β-Si3N4 was studied in SCAN, where its calculated smallest direct gap equals 5.166 eV. In the lab, Si3N4 (Fd-3m) shows a band gap of 5.05 eV.
The (100) surface of TiNbO4 (I-4m2) (3.9 Å film) was studied in PBEsol, where its surface energy equals 0.6 J/m².
Within HSEsol, the (100) surface of In2TeS (Pmn21) (6.4 Å film) is found to have a calculated smallest direct gap of 0.889 eV.
RuPtAuCu (Pmm2) was studied in PBE, where its density of states within about 0.2 eV of the Fermi level equals 1.093 states/eV per atom, its mean Fermi velocity equals 2.460 10⁵ m/s, its spin polarisation near the Fermi level equals 9.45 % and its largest spin moment on one atom equals 0.486 μB.